formula	symmetry	system	theory	theoretical direct gap Eg,dir [eV]	lab value
orthorhombic Cs₂Sn₂Br₃I₃	Pmmm	-	HSE06 hybrid DFT	0.947	Cs2Sn2Br3I3 (alloy, Pm-3m): band gap = 1.56 eV (diffuse reflectance)
SnGeSi2O8	P2/m	+3% uniaxial strain along [010]	r2SCAN meta-GGA	2.623	-
tetragonal HfGeO₄	P-42₁m	-	HSEsol	4.193	-
HfSnSi2O8	I-4m2	-	PBE0@PBE	5.521	-
MgZnSSe	P3m1	-	PBE0@PBE	3.658	-
rock-salt ScN	Fm-3m	+1.6% biaxial strain in the (001) plane	SCAN	1.299	unstrained ScN (rock-salt, Fm-3m): smallest direct gap = 2.1 eV
tetragonal SrCaPb₂O₆	I-42m	-	DFT (PBEsol)	0.310	-
PbSb2O6-type SrSb2O6	P-31m	-1% uniaxial strain along [0001]	HSE06@PBE	4.900	-
orthorhombic ScPb₂BiO₆	Pmm2	-	r2SCAN meta-GGA	0.223	-
InGaAsP	Cm	-3% biaxial strain in the (010) plane	HSE06@PBE	0.853	-
monoclinic SnSiO₄	P2	+2% uniaxial strain along [010], other dimensions held	HSE06@PBE	4.050	-
geikielite (MgTiO₃)	R-3	+2% biaxial strain in the (0001) plane	GW (G₀W₀@PBE)	5.485	unstrained MgTiO3 (R-3): band gap = 3.7 eV (298 K)